1. IrPd3Ge4 (Pm): SevenNet-l3i5 (machine-learned potential) ΔE$_f$ -0.4 eV/atom
2. Hg$_3$Zn$_4$Se$_3$Te$_4$ (No. 160), -1% equibiaxial strain in (0001): SG4 E$_{strained}$ − E$_{unstrained}$ 1.526 meV per atom, mean in-plane stress (negative in compression) -0.819 GPa
3. Au$_2$Pd (No. 12), ε_[010] = -1.2%, uniaxial: DFT (PBEsol) (remark: doubtful) E$_{strained}$ − E$_{unstrained}$ 0.496 meV per atom
4. Ni$_7$Hf (No. 187): WC electronic density of states near the Fermi level (within about 0.2 eV) 1.597 states/eV per atom, electron spin polarization in an energy window around E$_F$ -38.41 %, maximum atom-resolved spin moment 0.297 μ_B
5. ZrCu3S4 (P-43m): r2SCAN meta-GGA calculated E$_g$ 0.0 eV
6. beta-tellurium(IV) oxide, ε_[001] = -1.6%, uniaxial: HSE06+D3 first-shell O bond distance (max.) 2.122 Å
7. FeSi2 (Cmce), -3% biaxial strain in the (010) plane: mTASK calculated E$_g$ 1.4 eV; vs experiment: unstrained FeSi2 (Cmce): band gap = 0.87 eV (direct, optical absorption)
8. Sb2GaP2As (I4mm): DFT-LDA volume 21 Å3/atom
9. In$_4$NP$_2$As (No. 121): r2SCAN meta-GGA mass per unit volume 5.418 g/cm³, mean distance to the closest neighbouring atom 2.353 Å, length of lattice vector a 5.731 Å, length of lattice vector c 22.77 Å
10. SnH$_2$F$_2$ (No. 15), at 4 GPa: TASK calculated E$_g$^dir 6.743 eV
11. NiCuO$_2$ (No. 98), +3% equibiaxial strain in (100): HSE06 hybrid DFT calculated E$_g$ 0.0 eV; vs experiment: NiCuO2 (phase not stated): band gap = 2.4 eV (sol-gel film on p-Si)
12. LuMn2Sn2 (I4/mmm), -1.5% biaxial strain in the (100) plane: DFT (PBEsol) (remark: not the ground state) volume 20 Å3/atom
13. Zr8Ag4Zn3Hg (Immm): MACE-MPA-0 (machine-learned potential) bulk modulus 98 GPa
14. Zn$_6$CuRuSr$_2$ (No. 12): DFT (PBEsol) θ$_D$ from elastic constants 242.7 K
15. MgSbF5 (Immm): r2SCAN meta-GGA lowest zone-centre optic mode frequency (negative when imaginary) -221.0 cm^-1
16. PdSi$_2$ (No. 12): r2SCAN meta-GGA ΔE$_f$ -0.1 eV/atom
17. C$_2$H$_2$N$_2$O (No. 62), at 3 GPa: MACE-MPA-0+D3(BJ) (machine-learned potential) volume 10 Å3/atom
18. InBiSb$_2$Te$_6$ (No. 5), C2 chemical order, 58% hetero-pairs: DFT (PBEsol) electronic density of states near the Fermi level (within about 0.4 eV) 0.455 states/eV per atom, total energy with respect to the Imm2 configuration with 67% unlike-atom pairs 0.430 meV per atom
19. β-indium(II) selenide (No. 194), at 0.5 GPa: B1WC calculated E$_g$^dir 1.223 eV; vs experiment: InSe (P63/mmc) at ambient pressure: band gap = 1.27 eV (300 K, optical absorption)
20. carbon dioxide (No. 60): r2SCAN+D3(BJ)-ATM volume 14 Å3/atom; vs experiment: CO2 (Pa-3): volume = 14.82 Å³/atom (150 K, diffraction)
21. Pt$_2$Ni$_6$La$_4$SiGe$_7$ (No. 121): SevenNet-0 (machine-learned potential) volume 18 Å3/atom
22. Ca2CuO3 (Immm): HSE06 hybrid DFT electronic density of states near the Fermi level (within about 0.2 eV) 0.087 states/eV per atom
23. CoAl$_3$ (No. 71): MACE-MPA-0 (machine-learned potential) (remark: without LO-TO splitting) maximum zone-center phonon frequency (no LO-TO splitting) 363 cm^-1
24. In$_6$N$_3$PAs$_2$ (No. 156), P3m1 chemical order, 17% hetero-pairs: DFT (PBEsol) ΔE$_f$ 0.1 eV/atom